Simulation summary

formula; symmetry; system; method; remark; result; observed
monoclinic GaBr2I; C2/m; at 4 GPa; HSE06+D3(BJ); -; calculated band gap 3.75 eV; -
tetragonal Cd3NbAu4; P4/mmm; -; HISS; -; calculated band gap 0.00 eV; -
PmPo; Fm-3m; -; HSE06; -; volume 32.8 Å³/atom; volume = 32.16 Å³/atom (diffraction)
orthorhombic Sn2Cd6Se6TeS; Imm2; on the lattice of Sn2Ge6Se6TeS; r2SCAN; -; calculated band gap 0.00 eV; -
Hf2Mn3Co; R-3m; -; PBEsol; -; formation energy per atom -0.33 eV per atom; -
orthorhombic TiRuCoAl; Pmmm; -; HSE06; doubtful; calculated direct band gap 0.639 eV; -
tetragonal BeCdPb2As4; I-4; -2.4% uniaxial strain along [110]; r2SCAN; -; volume 26.2 Å³/atom; -
InSbSSe2; P3m1; -; LDA; -; formation energy per atom -0.42 eV per atom; -
MoZn4Cd2; I4/mmm; -; MACE-MPA-0 (machine-learned potential); -; volume 18.1 Å³/atom; -
trigonal V3WSi2C6; P3m1; P3m1 order with 8% unlike pairs; rMS-RPBEl; doubtful: the average over energy may be far from the value at the Fermi level itself, and can even change the other way; average DOS within approximately ±0.4 eV of the Fermi level 0.464 states/eV per atom; -
triclinic IAtCl2; P-1; -; HISS+SOC; -; "calculated direct band gap 1.626 eV; directional harmonic mean hole mass ⟨1/m_h*⟩⁻¹ 1.490 mₑ"; -
tetragonal Ta3NbMo2; I4/mmm; -0.5% biaxial strain in the (001) plane; AM05; -; average DOS within approximately ±0.4 eV of the Fermi level 1.001 states/eV per atom; -
T-phase BiFeO3; -; +3% uniaxial strain along [100]; HSE06; -; net magnetic moment μ 0.00 μB per atom; BiFeO3 (perovskite): saturation moment per atom = 0.01 μB (in a saturating field, 5 K, weak ferromagnetism of canted antiferromagnet, epitaxial film, SQUID magnetometry)
tetragonal Nb5Mo3; P4/mmm; -0.8% uniaxial strain along [001]; r2SCAN; -; "average DOS within approximately ±0.2 eV of the Fermi level 0.811 states/eV per atom; energy difference ΔE with respect to the unstrained lattice 1.110 meV per atom; uniaxial stress (tension positive) -2.284 GPa"; -
InAl3BN5; Cm; -; r2SCAN; -; average electron effective mass 0.35 mₑ; -
trigonal Li2SnF6; P321; +1% biaxial strain in the (10-10) plane; GW (G0W0@PBEsol); -; calculated direct band gap 9.637 eV; -
tetragonal Zr3Pt4Sb4; I-42m; -; r2SCAN; doubtful; directional harmonic mean hole mass ⟨1/m_h*⟩⁻¹ 0.494 mₑ; -
tetragonal Pb2STe; P4/mmm; -; r2SCAN; -; K_0 48 GPa; -
cubic Na2LiNiH6; Fm-3m; -; PBEsol; -; lowest zone-center optical phonon frequency (negative if imaginary) 174.2 cm^-1; -
Fe3Al; I4/mmm; -1% biaxial strain in the (001) plane; OFR2; -; net magnetic moment μ 1.51 μB per atom; unstrained Fe3Al (Fm-3m): saturation moment per atom = 1.3 μB
Ca2Co2N3; C2/m; at 5 GPa; MVS; -; net magnetic moment μ 0.64 μB per atom; -
AgIn2F7; R-3m; -1.5% uniaxial strain along [0001]; PBEsol; -; "energy difference ΔE with respect to the unstrained lattice 1.087 meV per atom; uniaxial stress (tension positive) -1.677 GPa"; -
Lu2Si2S7; C2/m; -; PBEsol; -; "modulus of rigidity (Hill average) 25.81 GPa; VRH Young's modulus 67.36 GPa; VRH Poisson's ratio 0.305; longitudinal sound velocity v_l (polycrystalline) 4.718 km/s; polycrystalline transverse sound velocity 2.499 km/s"; -
Heusler TaCo2Al; -; +2% biaxial strain in the (110) plane; vdW-DF-cx; -; net magnetic moment μ 0.43 μB per atom; unstrained TaCo2Al (Fm-3m): saturation moment per atom = 0.375 μB